DFT results

WC predicts that Sn (Ia-3) has an atomic volume of 31.2 Å³/atom. In experiments on Sn (I41/amd), the volume is 27.06 Å³/atom (298 K, diffraction).

PBEsol gives GaPO4 (I-4) an atomic volume of 15.1 Å³/atom. In the lab, GaPO4 (P3121) shows a volume of 12.60 Å³/atom (173 K, diffraction).